Simulation summary

rhombohedral Sb (R-3m), -2.4% biaxial strain in the (0001) plane; PBE+D3; cell volume per atom 30.7 Å3/atom [experiment: unstrained Sb (R-3m): volume 30.20 Å³/atom (diffraction)]